* Zr3AlC2 MAX phase: r2SCAN+rVV10 density 5.65 g/cm³, energy above competing phases 21 meV/atom, cohesive energy 7.05 eV/atom, states at Fermi level 0.26 per eV per atom [observed: density = 5.77 g/cm³ (theoretical density from lattice parameters)]
* Al2Ti7O15 [No. 12]: DFT (r2SCAN) (remark: the magnetic order is undecided) largest atomic moment 0.40 μB, magnetisation 0.15 T, size of the spin polarisation at Fermi level 89 %, lead of parallel spins over the best other order 2 meV per magnetic atom
* LaMoN3 [No. 15]: DFT (r2SCAN) lattice thermal conductivity in its best direction at 300 K by the Boltzmann equation in r2SCAN 4.88 W/(m K)
* Ag2BeSiTe4 [No. 82]: hybrid DFT (HSE06) theoretical least direct gap 1.90 eV, density 5.65 g/cm³, energy above competing phases -9 meV/atom
* Ca3GdTe4(101) surface [No. 47]: DFT (r2SCAN) surface energy 0.49 J/m2
* CdPt3O6 [No. 65]: hybrid DFT (HSE06) static dielectric constant 11.6
* Au2S [No. 224]: rev-vdW-DF2 formation energy -0.02 eV/atom
* Ag2Cu2O3 [No. 141]: Boltzmann equation in r2SCAN+U (remark: without scattering by spins) ratio of the best direction's lattice thermal conductivity to the worst's at 300 K by the Boltzmann equation in r2SCAN+U 1.31, lattice thermal conductivity in its worst direction at 300 K by the Boltzmann equation in r2SCAN+U 4.92 W/(m K), mean lattice thermal conductivity in r2SCAN+U at 300 K 5.93 W/(m K)
* PrAlGe [No. 109]: DFT (r2SCAN) shear modulus 56 GPa, Young's modulus 137 GPa
* Sc5O(11-1) surface [No. 15]: DFT (r2SCAN) work function 3.29 eV
* TiWC2 [No. 166]: DFT (r2SCAN) volume 10.2 Å³/atom
* NaCl-type HoS: DFT (r2SCAN) volume 20.5 Å³/atom [observed: volume = 20.10 Å³/atom (diffraction)]